Simulation summary

Co2SiGe2 [P-3m1, #164], on the lattice of Co2GaGe2 by HSE06 => density of states within about 0.2 eV of the Fermi level 0.291 states/eV per atom
WPd4 [R-3m] by r²SCAN-L => density of states within about 0.2 eV of the Fermi level 1.262 states/eV per atom
Sr2Cr3As2O2 [I-4m2] by HSEsol => density of states within about 0.2 eV of the Fermi level 0.228 states/eV per atom, spin polarisation near the Fermi level 15.94 %, largest spin moment on one atom 3.616 μB [expt.: Sr2Cr3As2O2 (I4/mmm): ordered moment = 2.68 μB (for Cr, neutron powder diffraction)]
C54 titanium digermanide [Fddd, #70], +2% biaxial strain in the (100) plane, other dimensions held by MS-PBEl => density of states within about 0.2 eV of the Fermi level 0.383 states/eV per atom, energy relative to the unstrained cell 12.23 meV/atom, mean in-plane stress, positive in tension 5.748 GPa
AuCu2 [Immm, #71] by LDA => density of states within about 0.2 eV of the Fermi level 0.272 states/eV per atom, mean Fermi velocity 10.05 10⁵ m/s
Li2RhIn [F-43m, #216], on the lattice of Li2AgIn by LDA => density of states within about 0.2 eV of the Fermi level 0.380 states/eV per atom, mean Fermi velocity 7.108 10⁵ m/s
CoCu2 [P-62m, #189], on the lattice of CoAl2 by r2SCAN => density of states within about 0.2 eV of the Fermi level 1.005 states/eV per atom, spin polarisation near the Fermi level -71.11 %, largest spin moment on one atom 1.976 μB
PtRh5 [P-62m] by PBEsol => density of states within about 0.2 eV of the Fermi level 1.750 states/eV per atom, shear modulus (Hill average) 110.5 GPa, Young's modulus (Hill average) 294.3 GPa, elastic constant C11 474.9 GPa, elastic constant C12 183.2 GPa, elastic constant C13 213.2 GPa
BaMg2Si2 [I4/mmm, #139] by HISS+SOC => density of states within about 0.2 eV of the Fermi level 0.103 states/eV per atom
SrAu3 [R-3m, #166], on the lattice of SrZn3 by vdW-DF-cx => density of states within about 0.2 eV of the Fermi level 0.235 states/eV per atom, mean Fermi velocity 8.216 10⁵ m/s
NbRu2 [P-6m2, #187] by r2SCAN => density of states within about 0.2 eV of the Fermi level 0.983 states/eV per atom, Drude plasma energy (mean over directions) 5.991 eV, Drude plasma energy (in the basal plane) 6.747 eV, Drude plasma energy (along c) 4.079 eV, resistivity times mean free path, ρλ (mean over directions) 7.447 10⁻¹⁶ Ω m², resistivity times mean free path, ρλ (in the basal plane) 5.977 10⁻¹⁶ Ω m²
Mn2Co3Ga [Cmmm] by HISS (remark: doubtful: it relaxed to a cell whose proportions differ from the given one's by over 8%) => density of states within about 0.2 eV of the Fermi level 0.179 states/eV per atom, spin polarisation near the Fermi level 33.04 %, largest spin moment on one atom 4.223 μB
ZrTiMn4 [F-43m, #216] by r2SCAN (remark: doubtful) => density of states within about 0.2 eV of the Fermi level 0.822 states/eV per atom, spin polarisation near the Fermi level 69.07 %, largest spin moment on one atom 1.816 μB
MgTiPtIr [F-43m, #216] by HSE06 => density of states within about 0.2 eV of the Fermi level 0.528 states/eV per atom, mean Fermi velocity 5.449 10⁵ m/s
RuO2 [P42/mnm] by LDA => density of states within about 0.2 eV of the Fermi level 0.579 states/eV per atom
VHfS3Se [P3m1, #156] by rVV10+SOC => density of states within about 0.2 eV of the Fermi level 0.307 states/eV per atom, largest spin moment on one atom 1.164 μB, largest orbital moment on one atom, in size 0.014 μB